Calculations on RbAs<sub>4</sub>N<sub>3</sub>O<sub>6</sub> [P6/mmm] (same cell size and shape as KAs<sub>4</sub>N<sub>3</sub>O<sub>6</sub>) with rev-vdW-DF2 yield a calculated smallest direct gap of 3.257 eV. Calculations on Mg3Hg2ZnTe6 [Cm] with DFT (LDA) yield a calculated smallest direct gap of 0.879 eV. Calculations on Li<sub>2</sub>HgGeS<sub>2</sub>Se<sub>2</sub> [Fmm2] ((001) plane strained biaxially by -2%) with GW (G0W0 from HSE06) yield a calculated smallest direct gap of 2.932 eV. Calculations on Lu2CN2O2 [P63/mmc] with DFT-HSE06 yield a calculated smallest direct gap of 5.176 eV and a directional harmonic mean hole mass ⟨1/m<sub>h</sub>*⟩⁻¹ of 2.312 m_e. Calculations on ZnTe [P6422] (-3.6% biaxial strain in the (11-20) plane) with DFT-HSE06 yield a calculated smallest direct gap of 1.179 eV, a directional harmonic mean hole mass ⟨1/m<sub>h</sub>*⟩⁻¹ of 0.206 m_e, a strain energy of 23.00 meV atom⁻¹ and an average in-plane stress (tensile positive) of -3.926 GPa. Experiment gives unstrained ZnTe (F-43m) a band gap of 2.26 eV (298 K). Experiment gives unstrained ZnTe (zincblende, F-43m) a hole mass of 0.6 m_e. Calculations on a sheet of ScAlCl6 (+3% biaxial strain in its plane) with DFT-r2SCAN yield a calculated smallest direct gap of 4.287 eV. Calculations on C<sub>18</sub>H<sub>10</sub>S<sub>4</sub> [P-1] (at 2 GPa) with GW (G0W0 from r²SCAN) yield a calculated smallest direct gap of 1.886 eV. Calculations on Sn<sub>4</sub>H<sub>8</sub>N<sub>2</sub>S<sub>2</sub> [C2/c] ((001) plane strained biaxially by +2%) with DFT-HSE06 yield a calculated smallest direct gap of 2.894 eV. With DFT-r2SCAN, we obtain for In5P2As3 [I-4m2] (+1.6% biaxial strain in the (110) plane) a calculated smallest direct gap of 0.235 eV. In the lab, In5P2As3 (alloy, F-43m) shows a band gap of 0.79 eV (film, 77 K, photoluminescence). Calculations on a freestanding sheet of ordered ZrS<sub>1.5</sub>Se<sub>0.5</sub> with HSEsol yield a calculated smallest direct gap of 1.635 eV. With GW (G0W0 from r²SCAN), we obtain for C<sub>5</sub>H<sub>5</sub>BO<sub>4</sub> [P2<sub>1</sub>/c] ((001) plane strained biaxially by -2.4%) a calculated smallest direct gap of 5.270 eV. With DD-RSH-CAM, we obtain for Cs<sub>4</sub>Au<sub>2</sub>PBi [Amm2] a calculated smallest direct gap of 1.675 eV and a median optical excitation energy of 3.823 eV. Calculations on rubidium lanthanum yttrium telluride (Rb<sub>2</sub>LaYTe<sub>4</sub>) [P2/m] with WC yield a calculated smallest direct gap of 1.446 eV. With GW (G0W0 from r²SCAN), we obtain for lanthanum niobium oxide (La<sub>3</sub>NbO<sub>7</sub>) [Cmcm] a calculated smallest direct gap of 4.689 eV. Calculations on alpha-V<sub>2</sub>O<sub>5</sub> (strained +3% in shear between [001] and [010]) with DD-RSH-CAM yield a calculated smallest direct gap of 4.605 eV. When unstrained V2O5 (Pmmn) is measured, the smallest direct gap is 2.3 eV (powder, diffuse reflectance). With HSE06+D3(BJ), we obtain for scandium chloride (ScCl<sub>3</sub>) [P2<sub>1</sub>/c] (at 8 GPa) a calculated smallest direct gap of 4.190 eV and a directional harmonic mean hole mass ⟨1/m<sub>h</sub>*⟩⁻¹ of 0.853 m_e. Calculations on ordered Mg<sub>0.5</sub>Cd<sub>0.25</sub>Zn<sub>0.25</sub>Te [Cm] ([001] axis strained by -1.5%, remaining dimensions unchanged) with GW (G0W0 from PBEsol) yield a calculated smallest direct gap of 2.325 eV. Calculations on LaH<sub>2</sub>Br [R-3m] (strained +2.25% in shear between [11-20] and [0001]) with rSCAN yield a calculated smallest direct gap of 2.975 eV. With HSE06@PBE, we obtain for SrAlGeH [P3m1] (under biaxial strain of +2% in the (10-10) plane, other dimensions fixed) a calculated smallest direct gap of 1.625 eV. Calculations on RbB<sub>3</sub>S<sub>5</sub> [P1] (same cell size and shape as KB<sub>3</sub>S<sub>5</sub>) with DFT-HSE06 yield a calculated smallest direct gap of 3.617 eV. Calculations on C6H7N3O3 [P21/c] (+1.6% biaxial strain in the (001) plane, other dimensions held) with RS-DDH yield a calculated smallest direct gap of 5.893 eV. With optB86b-vdW, we obtain for CO<sub>2</sub> [R-3c] a calculated smallest direct gap of 6.784 eV. Calculations on MnNF [Pmn21] (at 2 GPa) with DFT-HSE06 yield a calculated smallest direct gap of 1.336 eV and a highest spin magnetic moment among all atomic sites of 2.830 μB. With rev-vdW-DF2, we obtain for hafnium tin platinum selenide (HfSnPtSe<sub>6</sub>) [R3] (at 2 GPa) (remark: doubtful: the gap is so narrow that the bands may be crossed or inverted) a calculated smallest direct gap of 0.707 eV.